{"formula": "Bi2FeO6", "sg": "P321", "xc": "r2SCAN meta-GGA", "volume [Å³/atom]": 13}
{"formula": "Mg3V2O8", "sg": "Cmce, No. 64", "xc": "HSE06 hybrid DFT", "volume [Å³/atom]": 11}
{"formula": "MgAg6Sn", "sg": "P4/mmm, No. 123", "xc": "DFT (PBEsol)", "volume [Å³/atom]": 18}
{"formula": "In4S3", "sg": "Pnnm", "xc": "r²SCAN+rVV10", "volume [Å³/atom]": 25}
{"formula": "CuScS2", "sg": "P3m1, No. 156", "xc": "r²SCANh", "volume [Å³/atom]": 18, "experiment": "volume 18.40 Å³/atom (diffraction)"}
{"formula": "Tl2PdF6", "sg": "Fm-3m, No. 225", "xc": "r²SCAN+rVV10", "volume [Å³/atom]": 17}
{"formula": "CeHf3N4", "sg": "R-3m", "xc": "r2SCAN meta-GGA", "volume [Å³/atom]": 13}
{"formula": "Cu2CdSiSe4", "sg": "I-42m, No. 121", "xc": "r2SCAN meta-GGA", "volume [Å³/atom]": 22}
{"formula": "Y3FeO6", "sg": "Cmc2_1, No. 36", "xc": "r²SCAN+U", "volume [Å³/atom]": 13}
{"formula": "Ni", "sg": "Fm-3m, No. 225", "xc": "r2SCAN meta-GGA", "volume [Å³/atom]": 10, "experiment": "volume 10.94 Å³/atom (293 K, diffraction)"}
{"formula": "Pr2GeAs", "sg": "Cmcm, No. 63", "xc": "r2SCAN meta-GGA", "volume [Å³/atom]": 27}
{"formula": "Mg11V6O26", "sg": "P-1", "xc": "r²SCAN+U", "volume [Å³/atom]": 12}